DFT results

[SCAN+rVV10] Li₂Ba₂BiAs (space group P6̄m2, #187) (remark: doubtful): average electron effective mass = 0.37 m_e
[LDA] AlB₄N₄P (space group R3m, #160): DOS near EF (about ±0.2 eV) = 0.028 states/eV per atom
[HSE06] NiMoO3 (space group R-3), -1% biaxial strain in the (0001) plane: mean atomic volume = 10 Å³/atom
[HSE06] Ta₃MoAs₄ (space group C2, #5): mean atomic volume = 17 Å³/atom
[r2SCAN] Rh₃Al (space group Pm3̄m, #221): formation energy = -0.5 eV per atom
[PET-MAD-S 1.6 (machine-learned potential)] Al5P2Sb2As (space group P1): polycrystalline P-wave velocity = 5.665 km/s, polycrystalline transverse sound velocity = 3.245 km/s, θD from the mean sound velocity = 370.7 K
[r2SCAN+D3(BJ)] Hf₂H₄SeS₃ (space group Cm, #8): mean interatomic distance between selenium and its 4 nearest neighbouring atoms = 2.780 angstrom, mean interatomic distance between sulfur and its 4 nearest neighbouring atoms = 2.680 angstrom
[LDA] Ag₃PdNi (space group P2/m, #10): theoretical band-gap energy = 0.0 eV
[PBEsol] NbRh (space group Pm3̄m, #221): mean atomic volume = 16 Å³/atom [measured: NbRh (P4/mmm): volume 15.38 Å³/atom (diffraction)]
[r2SCAN-L] Sn₂Bi₂STe₄ (space group P3̄m1, #164): harmonic mean of the directional hole effective masses = 0.161 m_e
[PET-OMat-S+D3(BJ) (machine-learned potential)] Sc₂GaAlN₄ (space group P4/mmm, #123) (remark: without LO-TO splitting): top zone-centre optical mode = 736 cm-1
[PBEsol] SrCaPCl (space group P3m1, #156): mean atomic volume = 30 Å³/atom
[r2SCAN] NbTiSi₂ (space group Amm2, #38): mean atomic volume = 15 Å³/atom
[AM05] Sr2LuAsO6 (space group Fm-3m): formation energy = -2.6 eV per atom
[PBEsol] chalcopyrite beryllium silicon nitride: theoretical band-gap energy = 3.4 eV
[HSE06] MoN₂ (molybdenum dinitride) (space group P6₃/mmc, #194), at 15 GPa: theoretical lowest direct band-gap energy E_dir = 1.753 eV